LiCuTa₂O₆ in R3
functional: r2SCAN meta-GGA
density: 8.14 g/cm³
energy above competing phases: 50 meV/atom
cohesive energy: 6.43 eV/atom

BF3 in Cmcm
functional: HSE06 hybrid DFT
theoretical least direct gap: 10.86 eV

Ca₂P₃Cl in C2/c
functional: r²SCANh
net moment: 0.0 μB/atom

Mn₄PbBi₃ in P6₃/mmc
functional: r2SCAN meta-GGA
volume: 24 Å³/atom

Hf₂InC MAX phase
functional: r2SCAN meta-GGA
density: 11.42 g/cm³
energy above competing phases: -54 meV/atom
cohesive energy: 6.50 eV/atom
states at Fermi level: 0.23 per eV per atom
observed: density 11.57 g/cm³ (theoretical density from lattice parameters)

hexagonal LiSrPO4 in P63
functional: HSE06 hybrid DFT
theoretical least direct gap: 6.39 eV

MgFeRh₂ in Fm3̄m
functional: r2SCAN meta-GGA
largest atomic moment: 3.42 μB
magnetisation: 0.92 T
size of the spin polarisation at Fermi level: 3 %
lead of parallel spins over the best other order: 193 meV per magnetic atom

BiMnO₃ in R3m
functional: r²SCAN+U+rVV10
largest atomic moment: 3.49 μB
magnetisation: 0.74 T
size of the spin polarisation at Fermi level: 100 %
lead of parallel spins over the best other order: 39 meV per magnetic atom
observed: BiMnO3 (monoclinic distorted perovskite, C2/c): saturation moment per atom 0.72 μB (ceramic, 5 K, magnetometry); BiMnO3 (monoclinic perovskite, C2): ordered moment 3.2 μB (for Mn, 20 K, neutron powder diffraction)

PtGeTe in P2₁, non-spin-polarized
functional: r²SCAN+rVV10
density: 10.48 g/cm³
cohesive energy: 4.71 eV/atom
states at Fermi level: 0.00 per eV per atom

BeCN2 in I-42d, no spin
functional: r2SCAN meta-GGA
density: 2.16 g/cm³
cohesive energy: 5.78 eV/atom

GaAl₂CrO₆ in Cm
functional: r²SCAN+U
energy of formation: -2.8 eV/atom

Gd7O3N5 in Cm
functional: DFT (PBE)
energy of formation: -2.1 eV/atom